According to rev-vdW-DF2, TiMo5PtAl in Pmm2, orthorhombic (remark: doubtful: it includes the strain energy of another functional's geometry) has a formation energy from the elements of -0.24 eV atom⁻¹.

At the EAM (force field) level, Au5Ag2Al in Pbam (remark: without LO-TO splitting) shows a highest-frequency Γ mode without LO–TO splitting of 227 cm^-1.

At the HSE12 level, Ba6FeCoC8 in P-1, triclinic shows a magnetic moment of 0.08 Bohr magnetons per atom.

At the PBEsol level, Rh3BSn(100) surface in I4/mcm, tetragonal (5.7 Å slab) (remark: doubtful) shows a DOS within ~0.2 eV of EF of 0.398 states/eV per atom.

According to r2SCAN+SOC, HfTiN2(11-20) surface in P6_3/mmc, hexagonal (7.7 Å slab) has a DOS within ~0.2 eV of EF of 0.371 states/eV per atom.

At the r2SCAN+SOC level, neutral interstitial nitrogen (N_i) in WAlN2 in P3m1, trigonal (32-atom supercell, elemental reference states) (remark: doubtful: it includes the strain energy of another functional's geometry) shows a formation energy E_f of 1.25 eV.

At the PET-OMat-S (machine-learned potential) level, a lead atom occupying a tin lattice site (Pb_Sn) in Nb6IrSn in Pm-3, cubic (1/4 substitution) shows a substitution energy of 1.29 eV.

At the LDA level, an indium atom occupying a zinc lattice site (In_Zn) (site 2 of 2) in CdZn3Se4 in Pmm2, orthorhombic (1/12 substitution) (remark: doubtful: it includes the strain energy of another functional's geometry) shows a substitution energy of 1.34 eV.

At the PBEsol level, a neutral manganese vacancy defect (Vac_Mn) (next to 2 Ga, 5 Ge and 6 Mn) in Mn4GaGe3 in R3, rhombohedral (32-site supercell) shows an average nearest-neighbor outward relaxation at the defect site of -0.022 angstrom and a largest displacement of a host atom of 0.174 angstrom.

At the LDA level, the (111) surface of YGa3 in Pm-3m (7.3 Å film) shows a DOS within ~0.2 eV of EF of 0.617 states/eV per atom.

According to r²SCAN, Cr2Ni13 in P-1 has a DOS within ~0.4 eV of EF of 1.499 states/eV per atom.

At the HSE06 level, V3CrSe8 in R-3m, rhombohedral shows a computed Eg of 0.00 eV.

According to PBEsol+DMFT, a neutral cobalt vacancy defect (Vac_Co) in CsCl-type zirconium cobalt (32-site supercell) (remark: not the ground state) has a largest lasting magnetic moment of any d shell in the paramagnetic regime of 0.731 μB and a max. instantaneous d moment of 1.561 μB.

At the r²SCAN level, Ru3Co(0001) surface in P6_3/mmc, hexagonal (6.2 Å slab) shows a surface energy of 2.69 J/m².

At the SevenNet-l3i5 (machine-learned potential) level, Zn4In4Ga3Ge in P1, triclinic shows a compression modulus of 44 GPa.

At the PBEsol level, a hydrogen atom occupying an oxygen lattice site (H_O) (4-fold site) in Ti4O5 in I4/m, tetragonal (1/20 substitution) shows a substitution energy of 5.33 eV.

According to r²SCAN, a gold atom occupying a germanium lattice site (Au_Ge) in rutile germania in P4_2/mnm, tetragonal (1/16 substitution) has a net spin magnetisation per cell of 1 μB and a largest on-site spin moment of 0.445 μB.

At the r²SCAN level, a neutral phosphorus vacancy defect (Vac_P) (site 1 of 2) in NaYP2S6 in P-1, triclinic (40-site supercell) shows a net spin magnetisation per cell of 1 μB and a largest on-site spin moment of 0.219 μB.

At the r²SCAN level, a neutral titanium vacancy defect (Vac_Ti) (next to 6 Al and 8 Ti) in Ti3Al2 in R-3m, rhombohedral (35-site supercell) shows an average nearest-neighbor outward relaxation at the defect site of -0.092 angstrom and a largest displacement of a host atom of 0.280 angstrom.

At the HISS level, the (10-10) surface of β-SrCN2 in R-3m (4.6 Å film) shows a valence band maximum below the vacuum level of 5.44 eV.

At the r2SCAN+SOC level, IrPt5Pd4Si5 in C2 (middle pair) shows a DOS within ~0.4 eV of EF of 0.314 states/eV per atom.

According to SevenNet-l3i5 (machine-learned potential), Y3CuO6 in P-1, triclinic (remark: without LO-TO splitting) has a highest-frequency Γ mode without LO–TO splitting of 605 cm^-1.

Experiment gives bulk MgGeO3 (Pbca) an optical gap of 5.68 eV (polycrystal, 295 K, diffuse reflectance). At the LDA level, post-perovskite magnesium metagermanate(110) surface (8.1 Å slab) shows a computed Eg of 1.89 eV.

According to PBEsol, TaNb2C3 in P4/nmm, tetragonal has an elastic modulus C33 of 740.0 GPa, an elastic modulus C44 of 177.5 GPa, a Poisson's ratio νH in the Hill approximation of 0.224, a polycrystalline longitudinal sound velocity of 7.842 km/s, a polycrystalline shear wave velocity of 4.676 km/s and a Debye temperature ΘD from the average sound velocity of 693.1 K.